Computed values

When the (001) surface plane of Ta₅Ag [C2/m] is calculated with RPBE, the adsorption energy of O by RPBE is 1.97 eV.

When Hf₃Sn₂C₂ [P3̄m1] is calculated with r2SCAN, the density is 10.95 g/cm³, the energy above competing phases is 51 meV/atom, the cohesive energy is 6.60 eV/atom and the states at Fermi level is 0.20 per eV per atom.

When Na₂PtSe₂ [Cmc2₁] is calculated with r2SCAN+rVV10, the volume is 22 Å³ per atom.

When SrPb₂S₃ [C2/m] is calculated with r2SCAN+rVV10, the volume is 27 Å³ per atom.

When NaDyMgSe₃ [P2₁/c] is calculated with r2SCAN, the density is 5.15 g/cm³ and the energy above competing phases is 39 meV/atom.

We ran r2SCAN+rVV10 on rock salt manganese telluride [Fm3̄m] and found that its formation energy is -0.5 eV per atom. Experiment gives MnTe (P63/mmc) a formation enthalpy of -108.7 kJ/mol, or -0.5633 eV/atom (powder, 298 K, EMF with liquid electrolyte).

When the (112) surface plane of BaPdPtTlIn [P4/nmm] is calculated with r2SCAN, the surface energy is 0.7 J/m².

When Na₂NbF₆ [P3̄1m] is calculated with r2SCAN, the largest atomic moment is 0.49 μB, the magnetisation is 0.00 T and the lead of parallel spins over the best other order is -2 meV per magnetic atom.